Simulation summary

We ran PBE on EuCo$_2$Si$_2$ (I4/mmm, no. 139) ((001) plane strained biaxially by -1%) and found that its unit-cell parameter a is 3.875 Å, its cell length c is 10.13 Å, its theoretical density is 7.114 g/cc, its mean nearest-neighbour (NN) spacing is 2.427 Å, its minimum first-shell coordination distance d$_{min}$ of Si is 2.270 Å and its largest Si–ligand distance in the first coordination shell is 2.270 Å. In experiments on unstrained EuCo2Si2 (I4/mmm), a = 3.913, c = 9.825 Å (30 K, synchrotron powder diffraction).
When tetragonal lithium metaborate is calculated with PBEsol, the unit-cell parameter a is 4.192 Å, the cell length c is 6.531 Å, the theoretical density is 2.879 g/cc, the mean nearest-neighbour (NN) spacing is 1.602 Å, the minimum first-shell coordination distance d$_{min}$ of O is 1.486 Å and the largest O–ligand distance in the first coordination shell is 1.486 Å. In the lab, it shows a = 4.196, c = 6.511 Å (γ, X-ray diffraction). In the lab, LiBO2 (P21/c) shows a density of 2.18 g/cm³.
We ran PBE+U on CsNiGaF$_6$ (Imma, no. 74) and found that its unit-cell parameter a is 7.339 Å, its b-axis lattice constant is 7.419 Å and its cell length c is 10.41 Å.
When wurtzite cadmium(II) telluride (P6$_3$mc, no. 186) ((11-20) plane strained biaxially by +2%) is calculated with PBEsol, the unit-cell parameter a is 4.633 Å, the cell length c is 7.670 Å, the theoretical density is 5.704 g/cc, the mean nearest-neighbour (NN) spacing is 2.824 Å, the minimum first-shell coordination distance d$_{min}$ of Te is 2.824 Å and the largest Te–ligand distance in the first coordination shell is 2.845 Å. Experiment gives unstrained CdTe (P63mc) a = 4.57, c = 7.47 Å. Experiment gives unstrained CdTe (wurtzite, P63mc) a density of 5.9 g/cm³ (300 K).